Computed values

## MnPS3 (R-3)
r2SCAN+rVV10 results
highest phonon frequency: 602 cm-1
highest longitudinal phonon frequency at gamma: 598 cm-1
mean phonon frequency: 259 cm-1
Debye temperature of the mean phonon frequency: 497 K
widest phonon gap: 113 cm-1
zero point energy: 48.2 meV/atom

## orthorhombic KNaMnO2 (No. 66)
r2SCAN+U results
highest phonon frequency: 606 cm-1
mean phonon frequency: 243 cm-1
Debye temperature of the mean phonon frequency: 466 K
widest phonon gap: 10 cm-1
zero point energy: 45.2 meV/atom
isochoric specific heat at 298 K: 0.731 J/(g K)

## tetragonal LuPt2Si2 (No. 129)
DFT-r2SCAN results
highest phonon frequency: 414 cm-1
mean phonon frequency: 186 cm-1
Debye temperature of the mean phonon frequency: 356 K
widest phonon gap: 123 cm-1
zero point energy: 34.5 meV/atom
isochoric specific heat at 298 K: 0.184 J/(g K)

## FeB-type HfB (Pnma)
DFT-r2SCAN results
highest phonon frequency: 644 cm-1
mean phonon frequency: 333 cm-1
Debye temperature of the mean phonon frequency: 638 K
widest phonon gap: 227 cm-1
zero point energy: 61.9 meV/atom
isochoric specific heat at 298 K: 0.206 J/(g K)

## cubic ordered Mg0.75Zn0.25O (No. 215)
DFT-r2SCAN results
highest phonon frequency: 690 cm-1
highest longitudinal phonon frequency at gamma: 690 cm-1
mean phonon frequency: 385 cm-1
Debye temperature of the mean phonon frequency: 739 K
widest phonon gap: 0 cm-1
zero point energy: 71.7 meV/atom

## tetragonal Ag3Ga2AlSe6 (No. 82)
DFT-r2SCAN results
highest phonon frequency: 364 cm-1
highest longitudinal phonon frequency at gamma: 363 cm-1
mean phonon frequency: 149 cm-1
Debye temperature of the mean phonon frequency: 285 K
widest phonon gap: 78 cm-1
zero point energy: 27.6 meV/atom

## orthorhombic RbGeBr3 (No. 33)
r2SCAN+rVV10 results
highest phonon frequency: 217 cm-1
highest longitudinal phonon frequency at gamma: 217 cm-1
mean phonon frequency: 88 cm-1
Debye temperature of the mean phonon frequency: 169 K
widest phonon gap: 35 cm-1
zero point energy: 16.4 meV/atom

## triclinic Cu4P3Se4 (No. 2)
DFT-r2SCAN results
highest phonon frequency: 503 cm-1
mean phonon frequency: 187 cm-1
Debye temperature of the mean phonon frequency: 359 K
widest phonon gap: 62 cm-1
zero point energy: 34.8 meV/atom
isochoric specific heat at 298 K: 0.378 J/(g K)

## monoclinic CsCOF3 (No. 14)
DFT-r2SCAN results
highest phonon frequency: 1629 cm-1
highest longitudinal phonon frequency at gamma: 1629 cm-1
mean phonon frequency: 408 cm-1
Debye temperature of the mean phonon frequency: 783 K
widest phonon gap: 591 cm-1
zero point energy: 75.9 meV/atom

## tetragonal ordered Mg0.5Cd0.5GeAs2 (No. 82)
r2SCAN+rVV10 results
highest phonon frequency: 314 cm-1
highest longitudinal phonon frequency at gamma: 314 cm-1
mean phonon frequency: 176 cm-1
Debye temperature of the mean phonon frequency: 337 K
widest phonon gap: 29 cm-1
zero point energy: 32.7 meV/atom

## orthorhombic C8H12MnN2O4S (No. 26)
r2SCAN+rVV10 results
highest phonon frequency: 3506 cm-1
highest longitudinal phonon frequency at gamma: 3506 cm-1

## MoSi2-type FeAl2 (I4/mmm)
DFT-r2SCAN results
remark: may be too low, without LO-TO splitting
highest phonon frequency: 480 cm-1

## inverse weberite MnGaF5·2H2O
r2SCAN+U results
highest phonon frequency: 3687 cm-1
highest longitudinal phonon frequency at gamma: 3687 cm-1
mean phonon frequency: 723 cm-1
Debye temperature of the mean phonon frequency: 1386 K
widest phonon gap: 1873 cm-1
zero point energy: 134.4 meV/atom

## tetragonal Cu2MgMnS4 (No. 121)
DFT-r2SCAN results
highest phonon frequency: 359 cm-1
mean phonon frequency: 210 cm-1
Debye temperature of the mean phonon frequency: 402 K
widest phonon gap: 31 cm-1
zero point energy: 39.0 meV/atom
isochoric specific heat at 298 K: 0.539 J/(g K)

## orthorhombic CsCaI3 (Pnma)
r2SCAN+rVV10 results
highest phonon frequency: 204 cm-1
highest longitudinal phonon frequency at gamma: 204 cm-1
mean phonon frequency: 79 cm-1
Debye temperature of the mean phonon frequency: 151 K
widest phonon gap: 48 cm-1
zero point energy: 14.7 meV/atom

## monoclinic ScV(PO4)2 (No. 12)
r2SCAN+U results
highest phonon frequency: 1178 cm-1
highest longitudinal phonon frequency at gamma: 1178 cm-1
mean phonon frequency: 502 cm-1
Debye temperature of the mean phonon frequency: 963 K
widest phonon gap: 192 cm-1
zero point energy: 93.4 meV/atom

## hexagonal BaPd5 (No. 191)
DFT-r2SCAN results
highest phonon frequency: 243 cm-1
mean phonon frequency: 119 cm-1
Debye temperature of the mean phonon frequency: 228 K
widest phonon gap: 0 cm-1
zero point energy: 22.1 meV/atom
isochoric specific heat at 298 K: 0.216 J/(g K)

## TeS (P1)
r2SCAN+rVV10 results
highest phonon frequency: 422 cm-1
highest longitudinal phonon frequency at gamma: 422 cm-1
mean phonon frequency: 154 cm-1
Debye temperature of the mean phonon frequency: 296 K
widest phonon gap: 110 cm-1
zero point energy: 28.7 meV/atom

## trigonal AcCoRuO6 (No. 149)
r2SCAN+U results
remark: has imaginary modes; may be too low, without LO-TO splitting
highest phonon frequency: 716 cm-1

## CrPSe2S2 (C2/m)
r2SCAN+rVV10 results
highest phonon frequency: 597 cm-1
highest longitudinal phonon frequency at gamma: 597 cm-1
mean phonon frequency: 238 cm-1
Debye temperature of the mean phonon frequency: 456 K
widest phonon gap: 79 cm-1
zero point energy: 44.2 meV/atom

## monoclinic NiFe2(PO4)2 (No. 14)
r2SCAN+U results
highest phonon frequency: 1147 cm-1
highest longitudinal phonon frequency at gamma: 1147 cm-1
mean phonon frequency: 462 cm-1
Debye temperature of the mean phonon frequency: 886 K
widest phonon gap: 242 cm-1
zero point energy: 85.9 meV/atom

## rhombohedral UOF4 (No. 160)
DFT-r2SCAN results
highest phonon frequency: 930 cm-1
highest longitudinal phonon frequency at gamma: 924 cm-1
mean phonon frequency: 270 cm-1
Debye temperature of the mean phonon frequency: 518 K
widest phonon gap: 248 cm-1
zero point energy: 50.2 meV/atom

## pyrite-type MgO2
DFT-r2SCAN results
highest phonon frequency: 909 cm-1
mean phonon frequency: 425 cm-1
Debye temperature of the mean phonon frequency: 815 K
widest phonon gap: 304 cm-1
zero point energy: 79.0 meV/atom
isochoric specific heat at 298 K: 0.946 J/(g K)

## triclinic CaSi2B2O8 (No. 2)
DFT-r2SCAN results
highest phonon frequency: 1265 cm-1
highest longitudinal phonon frequency at gamma: 1264 cm-1
mean phonon frequency: 579 cm-1
Debye temperature of the mean phonon frequency: 1111 K
widest phonon gap: 10 cm-1
zero point energy: 107.7 meV/atom
experiment: CaSi2B2O8 (Pnma): Debye temperature = 723 K (single crystal, from elastic constants, mean sound speed from measured single-crystal elastic constants)

## defect chalcopyrite HgGa2S4
DFT-r2SCAN results
highest phonon frequency: 387 cm-1
highest longitudinal phonon frequency at gamma: 387 cm-1
mean phonon frequency: 208 cm-1
Debye temperature of the mean phonon frequency: 399 K
widest phonon gap: 36 cm-1
zero point energy: 38.7 meV/atom

## Sr2Cu(BO3)2 (C2/m)
DFT-r2SCAN results
highest phonon frequency: 1409 cm-1
highest longitudinal phonon frequency at gamma: 1409 cm-1
mean phonon frequency: 463 cm-1
Debye temperature of the mean phonon frequency: 888 K
widest phonon gap: 208 cm-1
zero point energy: 86.1 meV/atom

## monoclinic CuScF5 (No. 15)
DFT-r2SCAN results
highest phonon frequency: 707 cm-1
highest longitudinal phonon frequency at gamma: 707 cm-1
mean phonon frequency: 283 cm-1
Debye temperature of the mean phonon frequency: 543 K
widest phonon gap: 0 cm-1
zero point energy: 52.7 meV/atom

## celestine (SrSO4) (No. 62)
DFT-r2SCAN results
remark: has imaginary modes
highest phonon frequency: 1263 cm-1
highest longitudinal phonon frequency at gamma: 1263 cm-1

## tetragonal Cs2SeBr4 (No. 139)
r2SCAN+rVV10 results
highest phonon frequency: 206 cm-1
highest longitudinal phonon frequency at gamma: 206 cm-1
mean phonon frequency: 84 cm-1
Debye temperature of the mean phonon frequency: 161 K
widest phonon gap: 10 cm-1
zero point energy: 15.7 meV/atom

## trigonal K3Cu2NiF9 (No. 164)
r2SCAN+U results
remark: has imaginary modes; may be too low, without LO-TO splitting
highest phonon frequency: 512 cm-1

## triclinic Cs3MnO3 (No. 2)
r2SCAN+U results
highest phonon frequency: 608 cm-1
highest longitudinal phonon frequency at gamma: 602 cm-1
mean phonon frequency: 203 cm-1
Debye temperature of the mean phonon frequency: 389 K
widest phonon gap: 51 cm-1
zero point energy: 37.7 meV/atom

## monoclinic ordered YAgTe1.5Se0.5 (No. 8)
r2SCAN+rVV10 results
highest phonon frequency: 214 cm-1
highest longitudinal phonon frequency at gamma: 214 cm-1
mean phonon frequency: 105 cm-1
Debye temperature of the mean phonon frequency: 201 K
widest phonon gap: 0 cm-1
zero point energy: 19.5 meV/atom